DFT results

Pb3Hg3SeTe5 in Pmm2 was studied in r2SCAN meta-GGA, where its volume per atom equals 40 Å3/atom.
In2Ga2Al3P7 in R3m was studied in r2SCAN meta-GGA, where its ΔE_f equals -0.5 eV/atom.
Within HSE06 hybrid DFT, Pb3ZnS3Se in P3m1 is found to have a calculated band gap E_g of 1.6 eV.
Within DFT (PBEsol), Sr2PbSnO6 in P2_1/c (pressurized to 12 GPa) is found to have a lowest ω_opt(Γ) (< 0 if imaginary) of 83.52 cm^-1.
TiCuAl in P4/nmm was studied in DFT (PBEsol), where its volume per atom equals 14 Å3/atom.
Rb2PdH2 in I4/mmm was studied in DFT (PBEsol), where its harmonic mean of the directional hole effective masses equals 1.924 mₑ, its isotropic shear modulus μ (Hill approximation) equals 8.39 GPa, its polycrystalline Young's modulus (Hill) equals 21.54 GPa, its elastic constant C11 equals 29.92 GPa and its elastic constant C12 equals 13.81 GPa.
Within optB88-vdW, KAgPbF6 in P312 is found to have an electron effective mass of 1.01 mₑ.
WP in I4_1md was studied in PET-OMat-S (machine-learned potential), where its volume per atom equals 15 Å3/atom. In the lab, WP (Pnma) shows a volume of 14.39 Å³/atom (diffraction).
Within HSE06 hybrid DFT, Hf2Ni2Sn in Cmmm is found to have a lowest ω_opt(Γ) (< 0 if imaginary) of 86.35 cm^-1.
LaNi2As2 in P-3m1 was studied in HSE06 hybrid DFT, where its volume per atom equals 19 Å3/atom.
Within r2SCAN0, RbAgS in P4/nmm is found to have a volume per atom of 25 Å3/atom.
Within DFT (PBEsol), KSr3Zn2 in P4mm is found to have a compression modulus of 15 GPa.
SnPbCl2I2 in P-1 was studied in r2SCAN+rVV10, where its volume per atom equals 35 Å3/atom.
Within r2SCAN meta-GGA, V4SnB2Se in P-6m2 (on the lattice of V4SnC2Se) is found to have a calculated band gap E_g of 0.0 eV.
Within r2SCAN meta-GGA, La2AlNiO6 in C2/m is found to have a crystallographic density D_x of 6.825 g/cm3, an average nearest-neighbour interatomic distance of 1.988 Å, a lattice parameter a of 9.415 Å, a lattice parameter b of 5.328 Å, a unit-cell parameter c of 5.371 Å and a β (conventional cell) of 123.9 °.
Within r2SCAN meta-GGA, Sr2PdPtSn6 in Amm2 (remark: without LO-TO splitting) is found to have a highest-frequency Γ mode without LO–TO splitting of 193 cm^-1.